crystal; space group; case; measured; method; remark; result
monoclinic Na2Ti4O9; C2/m; -; -; DFT-r2SCAN; -; "G-modulus 41 GPa; Young's modulus 111 GPa"
monoclinic PdZrO4; P2/c; -; -; DFT-r2SCAN; -; net spin moment 0.0 μ_B/atom
Co2MnSb; Cmcm; -; -; DFT-r2SCAN; -; average volume per atom 15 Å³/atom
orthorhombic Nb2Mo3O14; Pmn21; neutral O-site vacancy; -; DFT-r2SCAN; -; total magnetic moment change ΔM upon vacancy formation 0.00 Bohr magnetons
orthorhombic MgSn2S3; Pnma; In incorporated on the Sn sublattice; -; the study of a defect (r²SCAN+rVV10, against HSE06's band edges, with one trapped carrier's self-interaction removed); -; impurity formation energy for a Fermi level at the center of the band gap 0.35 eV
hexagonal KAu2; P6/mmm; (10-12) surface; -; r²SCAN+rVV10; perhaps lowered by a distortion; E_surf 0.5 J/m²
monoclinic Cu4URuV6O24; P21/c; -; -; r²SCAN+U+rVV10; -; average volume per atom 11 Å³/atom
hexagonal Ta2V3Si; P63/mmc; -; -; DFT-r2SCAN; -; bulk modulus K 206 GPa
triclinic Na4TeO5; P-1; -; -; DFT-HSE06; -; "calculated direct gap Eg^dir 4.16 eV; calculated SOC-corrected band gap 4.03 eV"
DyRh2Ge2; I4/mmm; -; saturation moment per atom 1.594 μB (in a saturating field, 1.4 K, extraction magnetometry); DFT-r2SCAN; 4f moments left out; net spin moment 0.0 μ_B/atom
monoclinic MnSn3O8; P21/c; (111) surface; -; r²SCAN+rVV10; -; E_surf 1.4 J/m²
cubic Zr7WN8; Fm-3m; -; -; DFT-r2SCAN; -; bulk modulus K 275 GPa
orthorhombic TlErZnS3; Cmcm; -; -; r²SCAN+rVV10; -; "ρ 6.25 g cm⁻³; formation energy with respect to competing phases 47 meV atom⁻¹"
orthorhombic Nb4Rh17Te4; C222; -; -; DFT-r2SCAN; -; "G-modulus 58 GPa; Young's modulus 149 GPa"
orthorhombic Co2Ge; Pnma; (210) surface, slab: large; -; DFT-r2SCAN; -; adsorption energy E_ads of F at the r2SCAN level -0.47 eV
trigonal CsCr6Te8; P-3; -; -; DFT-PBEsol; -; average volume per atom 24 Å³/atom